DFT results

formula	space group	case	theory	remark	result	lab value
WMoTe4	-	sheet	DFT-r2SCAN	-	ionization potential (IP) 4.91 eV	-
In2GaSb2As	Imm2	-	DFT-PBE	doubtful: it includes the strain energy of another functional's geometry	formation energy per atom -0.14 eV atom⁻¹	-
Ni6AlBi	P4/mmm	neutral Bi monovacancy, 32-atom cell, μi = μi(pure element)	PET-OMat-S (machine-learned potential)	-	formation enthalpy 1.71 eV	-
W4S7Se	P3m1	neutral S monovacancy (site 5 of 7), 48-atom cell, μi = μi(pure element)	PBE+D3(BJ)	-	formation enthalpy 3.57 eV	-
TiSiC2	P3m1	(11-20)-oriented surface, film 8.0 angstroms in thickness	WC	-	electron affinity 3.50 eV	-
R8 Sn	R-3	-	DFT (LDA)	-	density of states within about 0.4 eV of the Fermi energy 0.263 states/eV per atom	-
BiSbS3	P21/m	sheet, 1 layer	HSE06@PBE	-	calculated energy band gap 1.34 eV	-
RuCoNi3Al5	Amm2	-	DFT-PBEsol	doubtful: it includes the strain energy of another functional's geometry	formation energy per atom -0.65 eV atom⁻¹	-
Ir3Rh	C2/m	(0 1 0)-oriented surface, film 8.1 angstroms in thickness	DFT (LDA)	-	workfunction 4.71 eV	-
NbMo2	Fmmm	-	DFT-PBEsol	-	density of states within about 0.2 eV of the Fermi energy 0.535 states/eV per atom; ⟨vF⟩ 7.794 10⁵ m/s	-
LiInO2	R-3m	(11-20)-oriented surface, film 7.9 angstroms in thickness	DFT-PBEsol	-	electron affinity 3.93 eV	-
Hf2InC MAX phase	-	-	DFT-PBE	-	density of states within about 0.2 eV of the Fermi energy 0.247 states/eV per atom	-
TeS3	Im-3m	P substituting for Te, 1 in 8	PET-OMAD-S (machine-learned potential)	-	energy of substitution -0.15 eV	-
Zr2TiSnN4Cl4	Fmm2	freestanding sheet, 1-layer	DFT-HSE06	-	ionization potential (IP) 7.34 eV	-
GaAl3O6	R3	neutral interstitial O, 40-atom simulation cell	DFT (LDA)	-	calculated largest spacing between adjacent energy levels near the Fermi level 4.217 eV; calculated E_LUMO − E_HOMO 4.217 eV	GaAl3O6 (alloy, R-3c): band gap = 7.88 eV (film, XPS energy-loss onset)
In2Al2N3As	Pm	Ge substitutional on As, substitution level 1/4	DFT-PBE	doubtful	total spin magnetic moment of the cell 0.185 μ_B; largest on-site spin moment 0.103 μ_B	-
HfPtS2Se2	Imm2	(1 1 0)-oriented surface, film 15.8 angstroms in thickness	HSE06+D3(BJ)-ATM	-	calculated minimum direct band gap 1.048 eV	-
Cs2CdF4	I4/mmm	(001) surface, 7.4 Å film	DFT-HSE06	-	calculated energy band gap 5.74 eV	-
K2AgAs	Cmcm	-	DFT-PBE	-	V/N 30.8 Å³ per atom	K2AgAs (C2221): volume = 29.86 Å³/atom (diffraction)
Ru2RhNiAl4	Pmm2	neutral Al monovacancy (next to 6 Al, 2 Rh and 6 Ru), 32-atom simulation cell	DFT-PBEsol	-	density of states within about 0.4 eV of the Fermi energy 0.518 states/eV per atom	-
FeTaO4	C2/m	-	DFT-PBE	-	net magnetization 0.83 Bohr magnetons per atom	-
GaAlP2	P-4m2	(1 0 0)-oriented surface, film 5.8 angstroms in thickness	PBEsol+D3	doubtful: it includes the strain energy of another functional's geometry	surface energy σ 1.14 J/m2	-
Ba2LaTaO6	R-3	neutral O monovacancy, 40-atom cell, μi = μi(pure element)	MACE-MPA-0 (machine-learned potential)	-	formation enthalpy 6.07 eV	-
Ga3PAs2	Cm	-	DFT-PBE	-	lattice parameter along the a axis 14.88 Å; b lattice parameter 3.995 Å; lattice constant c 9.550 Å; density ρ 4.745 g/cm^3; ⟨dNN⟩ 2.429 Å; lattice angle β of the conventional cell 105.9 °	-
Nb3W2C2N3	P3m1	-	SevenNet-l3i5 (machine-learned potential)	-	Voigt–Reuss–Hill shear modulus 141.5 GPa; Hill-averaged Young's modulus 373.1 GPa; elastic constant C11 528.6 GPa; elastic constant C12 263.5 GPa; elastic constant C13 222.8 GPa; elastic constant C33 614.1 GPa	-
SnSiGe	Cm	(0 1 0)-oriented surface, 8.4 Å thick hydrogen-passivated film	PBE0	-	calculated energy band gap 2.51 eV	-
AgIn	P-6m2	(11-20)-oriented surface, film 11.1 angstroms in thickness	vdW-DF-cx	-	density of states within about 0.2 eV of the Fermi energy 0.375 states/eV per atom	-
ZrS2	-	neutral S-on-Zr antisite in a sheet, S-rich, in-plane εxx = εyy = -0.75%, 36 atoms per cell	DFT-r2SCAN	doubtful: it includes the strain energy of another functional's geometry	formation enthalpy 1.67 eV	-
MoO3-II	-	F substitutional on O (site 2 of 3), substitution level 1/24	r²SCAN+rVV10	-	lattice parameter along the a axis 3.735 Å; b lattice parameter 3.760 Å; lattice constant c 7.277 Å; ⟨dNN⟩ (dopant site, 2-fold coordination) 2.042 Å; relative change in volume per atom -0.203 %	-
L12 NbZn3	-	(1 1 1)-oriented surface, film 4.5 angstroms in thickness	DFT-PBE	-	⟨dNN⟩ 2.588 Å; z_max − z_min of the slab's atomic positions 2.816 Å; shortest interatomic contact 2.570 Å	-
WMoC	Pna2_1	-	DFT-PBEsol	-	density of states within about 0.4 eV of the Fermi energy 0.529 states/eV per atom	-
Mg2GeSiN4	P2_1	-	DFT-PBE	-	mean interatomic distance between germanium and its 4 nearest neighbouring atoms 1.877 Å	-